* CaF2-type nickel disilicide: PBEsol V/N 13.0 Å3/atom; vs experiment: volume 13.17 Å³/atom (diffraction)
* LuNi4Sn (F-43m), +0.5% biaxial strain in the (001) plane: PBEsol V/N 13.7 Å3/atom; vs experiment: unstrained LuNi4Sn (F-43m): volume 14.18 Å³/atom (diffraction)
* Hg2SSe (P-4m2), -0.5% uniaxial strain along [001]: PBEsol V/N 27.2 Å3/atom
* NbSTe (R3m, no. 160): PBEsol V/N 22.1 Å3/atom
* ordered Mg0.75Zn0.25O (P3m1, no. 156): LDA V/N 11.5 Å3/atom
* zirconium ditelluride (Cmce, no. 64): PBE+D3(BJ) V/N 29.5 Å3/atom
* ordered Sc0.8In0.2N (R-3m, no. 166): PBEsol V/N 11.5 Å3/atom
* zinc-blende gallium nitride: PBEsol V/N 11.4 Å3/atom; vs experiment: GaN (P63mc): volume 11.52 Å³/atom (diffraction)